Simulation summary

CHf4N3 (R-3m, #166), S interstitial; r2SCAN meta-GGA (remark: with one N atom pushed out of its site, with the framework broken); single-atom sulfur binding energy in the host: -4.78 eV
Ni3Np2Si (P63/mmc, #194); r2SCAN meta-GGA; signed spin polarisation of the current (majority +, minority −): 0.00 %; minimum plasma frequency over all directions: 1.80 eV; maximum directional plasma frequency ω_p,max: 2.47 eV; resistivity scaling figure of merit ρ_0 × λ: 19.8 10⁻¹⁶ Ω m²; ρλ along the best axis: 14.7 10⁻¹⁶ Ω m²; worst-axis ρλ product: 24.0 10⁻¹⁶ Ω m²
ordered Hf0.5Ti0.5O2 (P21212, #18), Ar interstitial; r²SCAN, against HSE06's band edges; donor ionization energy: 1.52 eV; distance of the deepest charge transition level from the closer band edge: 1.52 eV
AgAlCd2Se4 (I-42m, #121); r2SCAN meta-GGA; ε_elec from r2SCAN: 6.29
Hf2Ni2Pd (P4/mbm, #127), (211)-oriented surface, no spin; r2SCAN meta-GGA; work function Φ: 4.07 eV
W2Zr (Fd-3m, #227), (311)-oriented surface; r2SCAN meta-GGA; work function Φ: 3.94 eV
AsTe2Zr2 (R-3m, #166); r²SCAN+rVV10; average volume per atom: 26.3 A^3/atom
K2Se3Sn (P-1, #2), (110)-oriented surface; HSE06, as a correction to r²SCAN+rVV10 (remark: about 0.4 eV more on a face of like energy); IP (HSE06, most stable facet): 5.18 eV; electron affinity χ calculated with HSE06: 2.51 eV
Ca3O6Ru (P21/c, #14); r²SCAN+U; rigidity modulus: 59 GPa; Young's modulus E: 153 GPa
orthorhombic CaO3V (Pnma, #62), (021)-oriented surface; r²SCAN+U+rVV10; surface energy: 1.33 J/m^2
BaPt (P63/mmc, #194), (10-10)-oriented surface; r2SCAN meta-GGA; work function Φ: 1.79 eV
O48Pb15WZr16 (P1, #1); r2SCAN meta-GGA; density: 7.98 g/cm3
Mg2RhSi2 (C2/m), neutral Mg vacancy, Mg-rich; r2SCAN meta-GGA; formation energy E_f: 1.81 eV
SrNi4Sn2 (I4/mcm); r2SCAN meta-GGA; average volume per atom: 16.9 A^3/atom
BiNiO3 (P21/c), (010) surface; r2SCAN meta-GGA (remark: on the second side of (010), next to Ni and O); energy barrier for H2 dissociation from the molecularly adsorbed state (r²SCAN): 0.41 eV; dissociative adsorption barrier of gas-phase H2 (r2SCAN): 0.36 eV; energy of dissociatively adsorbed H2 with adjacent fragments, using the r²SCAN functional: -1.24 eV; E_TS(H2 dissociation, r²SCAN): 0.36 eV
Ga2S2Te (I41md, #109); r²SCAN+rVV10, without spin-orbit coupling, over all directions; CBM effective mass: 0.43 m0
Ag3Au5 (Cmmm, #65); r²SCAN+rVV10; net spin moment: 0.00 μ_B/atom
SrRuB (P4/nmm); r²SCAN+rVV10; rigidity modulus: 24 GPa; Young's modulus E: 60 GPa
AsInTeZn (Pmn21, #31); r²SCAN+rVV10; density: 5.64 g/cm3; E_compound − E_competing phases: 7 meV/atom; cohesive energy (E_coh): 2.90 eV atom⁻¹
CGa2Ta4 (Pbam, #55); r2SCAN meta-GGA; rigidity modulus: 119 GPa; Young's modulus E: 299 GPa
AsCdLaO (P4/nmm, #129); r²SCAN+rVV10; enthalpy of formation: -2.04 eV atom⁻¹
Mg2O8Te3 (C2/c, #15); r2SCAN meta-GGA; density: 4.89 g/cm3; E_compound − E_competing phases: -27 meV/atom; cohesive energy (E_coh): 4.28 eV atom⁻¹
AlKTe2 (I4/mcm, #140), (110)-oriented surface; HSE06, as a correction to r²SCAN+rVV10 (remark: about 2.3 eV more on a face of like energy); IP_HSE06: 3.51 eV; HSE06 electron affinity of the most stable surface: 1.09 eV
NiSSn (P213, #198); r2SCAN meta-GGA; bulk modulus B_0: 107 GPa
Co4Fe3Ge2 (P-3m1, #164), (11-20)-oriented surface; RPBE; surface energy: 1.57 J/m^2
Nb11W5 (Pm-3m, #221), (111)-oriented surface; r2SCAN meta-GGA; surface energy: 2.90 J/m^2
Ni2InSbO6 (R3); r²SCAN+rVV10; site magnetic moment (max.): 1.61 μB; saturation magnetic polarisation J_s: 0.00 T; min(E_non-FM) − E_FM: -36 meV per magnetic atom; vs measured: ordered moment = 1.89 μB (for Ni, at 1.7 K, by neutron diffraction, on a powder)
BiLiO4Si (Pna21, #33); r2SCAN meta-GGA; rigidity modulus: 39 GPa; Young's modulus E: 98 GPa
catangasite (Ca3Ga3O14Si2Ta); r²SCAN+rVV10; average volume per atom: 12.2 A^3/atom; vs measured: volume = 12.34 Å³/atom (293 K, diffraction)
X2 phase O5SiY2, N incorporated on the O sublattice; the study of a defect (r²SCAN, along one configuration coordinate); defect Huang-Rhys factor S: 19.3; acceptor-related photoluminescence bandwidth (room temperature): 0.749 eV
CMgN2 (R-3m, #166); an optimally tuned hybrid (PBE-based); min. direct gap minus E_g (optimally tuned hybrid DFT): 0.80 eV; tuned short-range exact-exchange admixture: 36.4 %; second central moment of the Wannier function used in the tuning procedure: 3.23 Å²
AgK2P (Cmcm, #63), (110)-oriented surface; r2SCAN meta-GGA; surface energy: 0.39 J/m^2